r2SCAN+D3(BJ)-ATM run on TiSi3C4 (space group #25) (remark: without LO-TO splitting) finished: highest phonon wavenumber at q = 0 (without LO–TO splitting) = 851 cm⁻¹
DFT (PBEsol) run on MgYZn4 (space group Immm) (remark: without LO-TO splitting) finished: highest phonon wavenumber at q = 0 (without LO–TO splitting) = 237 cm⁻¹
rev-vdW-DF2 run on ε-InSe (remark: without LO-TO splitting) finished: highest phonon wavenumber at q = 0 (without LO–TO splitting) = 218 cm⁻¹; vs experimental value: highest zone-centre phonon 226 cm⁻¹ (Raman scattering)
MACE-MPA-0 (machine-learned potential) run on ScAuS2 (space group #160) (remark: without LO-TO splitting) finished: highest phonon wavenumber at q = 0 (without LO–TO splitting) = 357 cm⁻¹
DFT (PBEsol) run on YPdAs (space group #216) (remark: without LO-TO splitting) finished: highest phonon wavenumber at q = 0 (without LO–TO splitting) = 191 cm⁻¹
DFT (PBEsol) run on ScCu3Al2O6 (space group #164) (remark: without LO-TO splitting) finished: highest phonon wavenumber at q = 0 (without LO–TO splitting) = 798 cm⁻¹
PET-OMat-S (machine-learned potential) run on MnPd5 (space group #189), [1-100]–[11-20] shear strain: +4.5% (remark: not the ground state; without LO-TO splitting) finished: highest phonon wavenumber at q = 0 (without LO–TO splitting) = 207 cm⁻¹
r2SCAN meta-GGA run on K2TaNbO6 (space group Imm2), -2% biaxial strain in the (010) plane (remark: without LO-TO splitting) finished: highest phonon wavenumber at q = 0 (without LO–TO splitting) = 949 cm⁻¹